Computed values

When hexagonal Ca3IrIn3Ge2 [P-62m] is calculated with r²SCAN, the atomic volume is 22.8 Å³/atom.
We ran r2SCAN+rVV10 on triclinic CsIn2PuBr6 [P1] and found that its atomic volume is 37.0 Å³/atom.
When monoclinic CsAgScCl5 [C2/c] is calculated with r2SCAN+rVV10, the atomic volume is 28.7 Å³/atom.
We ran r²SCAN on tetragonal Ba2SrSn2 [P4/mbm] and found that its atomic volume is 41.5 Å³/atom.
When Na2YOsO6 [P21/c] is calculated with r²SCAN, the atomic volume is 12.5 Å³/atom.
We ran r²SCAN on monoclinic Rb5PuO6 [C2/m] and found that its atomic volume is 20.3 Å³/atom.
We ran r²SCAN on monoclinic Ca3CuZn [C2/m] and found that its atomic volume is 27.8 Å³/atom.
We ran r²SCAN on orthorhombic Ca7CoN6 [Pbcn] and found that its atomic volume is 15.4 Å³/atom.
When La4MgNi [F-43m] is calculated with r²SCAN, the atomic volume is 30.4 Å³/atom.
We ran r²SCAN on monoclinic CuAg2Au8 [C2/m] and found that its atomic volume is 17.0 Å³/atom.
We ran r2SCAN+rVV10 on Rb2VBrCl6 [C2] and found that its atomic volume is 27.9 Å³/atom.
When rhombohedral Co3Ni2 [R-3m] is calculated with r²SCAN, the atomic volume is 10.6 Å³/atom.
When orthorhombic CaGaAlS4 [Cmcm] is calculated with r²SCAN, the atomic volume is 22.8 Å³/atom.
We ran r2SCAN+rVV10 on orthorhombic BNH3F3 [Pbca] and found that its atomic volume is 8.7 Å³/atom. In the lab, it shows a volume of 9.17 Å³/atom (95 K, diffraction).
When Zr2Rh3Ge [P63/mmc] is calculated with r²SCAN, the atomic volume is 16.3 Å³/atom.
We ran r2SCAN+U on cubic Cs2KUCl6 [Fm-3m] and found that its atomic volume is 37.4 Å³/atom.